First-principles data

| compound | symmetry | system | method | remark | highest phonon wavenumber at q = 0 (without LO–TO splitting) [cm^-1] | experiment |
|---|---|---|---|---|---|---|
| monoclinic Pb6SSe5 | C2/m | (100)-plane biaxial strain: -1% | r2SCAN | without LO-TO splitting | 169 | - |
| rhombohedral ordered Ga0.4Al0.6P0.6As0.4 | R3m | +1% biaxial strain in (0001), no Poisson relaxation | r2SCAN | without LO-TO splitting | 448 | - |
| cubic Ra2ZrSnO6 | Fm-3m | (001)-plane biaxial strain: -1% | PBEsol | without LO-TO splitting | 749 | - |
| ScTiN | P3m1 | - | PBEsol | without LO-TO splitting | 548 | - |
| wurtzite GaAs | P6_3mc | (11-20)-plane biaxial strain: -3% | HSE06 | without LO-TO splitting | 284 | GaAs (P63mc): highest zone-centre phonon = 267 cm⁻¹ (nanostructure, Raman scattering at room temperature) |
| monoclinic In2SnSe4 | C2/m | - | PBEsol | without LO-TO splitting | 186 | - |
| tetragonal SrAgSi3 | I4mm | (110)-plane biaxial strain: +1.2% | HSE06 | without LO-TO splitting | 354 | - |
| cubic VRh | Pm-3m | - | PET-OMat-S (machine-learned potential) | without LO-TO splitting | 87 | - |